DFT results

1. Nb3Fe3Ga2C2 (niobium iron gallium carbide) in #115: RPBE magnetic moment 0.55 μ_B/atom
2. Sc2InAl2N5 in R-3m, +2% uniaxial strain along [0001]: PBEsol unit-cell parameter a 3.079 Å, cell length c 38.30 Å, density ρ 5.207 g/cm^3, avg. NN distance rNN 2.166 Å, shortest Sc nearest-neighbour distance 2.199 Å, longest center-to-vertex distance in the Sc coordination polyhedron 2.224 Å
3. Li2TaNbO6 in C2, +3.6% uniaxial strain along [010], other dimensions held: SevenNet-l3i5+D3(BJ) (machine-learned potential) energy relative to the unstrained structure 9.263 meV per atom, uniaxial stress (tension positive) 6.908 GPa
4. Mn-Co-Pd-Ni compound MnCoPdNi in #47, -2% (100) biaxial strain: PBE average volume per atom 12.5 A^3/atom
5. Pt-Rh compound Pt2Rh in #164: PW91 N(E) within ~0.2 eV of EF 1.921 states/eV per atom, mean magnitude of the group velocity on the Fermi surface 3.473 10⁵ m/s
6. Zn5S4Te in I-4m2: PBE average volume per atom 21.9 A^3/atom
7. alpha-lead dioxide in #60, +1% (100) biaxial strain: PBEsol average volume per atom 13.8 A^3/atom [observed: unstrained PbO2 (Pbcn): volume = 13.49 Å³/atom (diffraction)]
8. Co-Pt-Pd-Mn compound CoPtPdMn in #47, uniaxial strain ∥ [010]: -2.4%: PBE average volume per atom 13.8 A^3/atom
9. K2Al2SSe3 in #156, at the lattice parameters of Tl2Al2SSe3: PBE+D3(BJ) avg. NN distance rNN 2.448 Å, average K-site bond length (4 nearest neighbors) 3.116 Å
10. TiFeO3 in R3c, -1% biaxial strain in the (0001) plane: MACE-MPA-0 (machine-learned potential) average volume per atom 11.0 A^3/atom [observed: unstrained TiFeO3 (R-3): volume = 10.53 Å³/atom (diffraction)]
11. Pb2SeTe in #166, +1% biaxial strain in (0001), no Poisson relaxation: PBE energy relative to the unstrained structure 1.747 meV per atom, half-trace of the in-plane stress tensor (compression negative) 0.919 GPa
12. Fe5GeSi2 in #55: PBE unit-cell parameter a 4.877 Å, cell parameter along the b axis 9.518 Å, cell length c 3.865 Å
13. ScGe2SbSe5 in #156: PBE computed bandgap 0.59 eV
14. zinc aluminate spinel in #227, -2.4% (001) biaxial strain: GLLB-SC computed direct band gap 6.637 eV
15. Ge2SbGaTe5 in #156, under an applied pressure of 1 GPa: LDA average volume per atom 26.8 A^3/atom
16. rock-salt PbSe in Fm-3m, +2% biaxial strain in the (111) plane: PBEsol average volume per atom 30.2 A^3/atom [observed: unstrained PbSe (Fm-3m): volume = 28.67 Å³/atom (298 K, diffraction)]
17. SnHfO3 (tin hafnium oxide) in #148, -3% (0001) biaxial strain: rev-vdW-DF2 unit-cell parameter a 5.251 Å, cell length c 21.09 Å, density ρ 6.831 g/cm^3, avg. NN distance rNN 2.080 Å, shortest O nearest-neighbour distance 2.062 Å, longest center-to-vertex distance in the O coordination polyhedron 2.150 Å
18. fcc cobalt: LDA N(E) within ~0.2 eV of EF 1.287 states/eV per atom, mean magnitude of the group velocity on the Fermi surface 3.392 10⁵ m/s, electron spin polarization in an energy window around EF -51.39 %, Hill shear modulus 128.1 GPa, Young's modulus E in the Hill approximation 332.5 GPa, elastic stiffness constant C11 373.7 GPa [observed: Young's modulus = 199.7 GPa (β (fcc), 298 K), C11 = 225 GPa (298 K); Co (P63/mmc): shear modulus = 79 GPa]
19. Mg2H2O3, free-standing 2D crystal, biaxial strain ε∥ = +1.5%: HSE06@PBE computed bandgap 4.26 eV
20. 1T-NbS2 in P-3m1: r2SCAN+rVV10 softest optical mode frequency at q = 0 (negative if unstable) 221.3 cm-1
21. alpha-titanium, +1.5% (0001) biaxial strain: LDA N(E) within ~0.2 eV of EF 1.092 states/eV per atom, mean magnitude of the group velocity on the Fermi surface 2.661 10⁵ m/s, energy relative to the unstrained structure 3.967 meV per atom, half-trace of the in-plane stress tensor (compression negative) 2.990 GPa
22. BaSrTi2O6 in Fm-3m, +1% uniaxial strain along [110]: r2SCAN energy relative to the unstrained structure 1.056 meV per atom, uniaxial stress (tension positive) 2.945 GPa
23. CuSe (copper(II) selenide) in #63, +1.6% (001) biaxial strain: vdW-DF-C09 N(E) within ~0.4 eV of EF 0.430 states/eV per atom, energy relative to the unstrained structure 6.107 meV per atom, half-trace of the in-plane stress tensor (compression negative) 2.803 GPa
24. PbBi2V2O9 (lead bismuth vanadium oxide) in #36: PBE+U magnetic moment 0.00 μ_B/atom